α-Ga2O3 (space group R-3c)
functional: PBE+D4
calculated bandgap energy: 2.67 eV
experiment: band gap 5.1 eV (α, corundum)

half-Heusler CoSbTi
functional: GW (G0W0@PBEsol)
calculated bandgap energy: 1.43 eV

C2SiZr (space group R3m), ε = +1.6% along [0001], all other strain components zero
functional: HSE06@PBE
calculated bandgap energy: 1.75 eV

Ge7Si (space group P3m1), +3% biaxial strain in the (0001) plane, other dimensions held
functional: DFT-PBE
calculated bandgap energy: 0.00 eV

ordered AlSb0.5P0.5 (space group P-4m2), Pm chemical order, 67% hetero-pairs
functional: DFT-PBEsol
calculated bandgap energy: 0.52 eV

ClFSn (space group P4/nmm)
functional: HSE06@PBE
calculated bandgap energy: 3.39 eV

Nb2O5 (space group Pbam)
functional: DFT (LDA)
calculated bandgap energy: 2.55 eV
experiment: Nb2O5 (phase not stated): band gap 3.48 eV

Ni6Pt3TaTi2 (space group Pmm2)
functional: DFT (LDA)
calculated bandgap energy: 0.00 eV

O6Pb2ScTa (space group Amm2), +3.6% biaxial strain parallel to (010)
functional: DFT-HSE06
calculated bandgap energy: 3.98 eV

LaLuO3 (space group P3m1)
functional: HSE06@PBE
calculated bandgap energy: 6.09 eV
experiment: LaLuO3 (Pnma): optical gap 5.6 eV (at an unstated temperature, on a single crystal)

AuCl4In (space group C2/m)
functional: DFT (LDA)
calculated bandgap energy: 0.83 eV

PtS2Te2Ti, ultrathin sheet, in the ZrPtS2Te2 lattice
functional: DFT-r2SCAN
calculated bandgap energy: 0.21 eV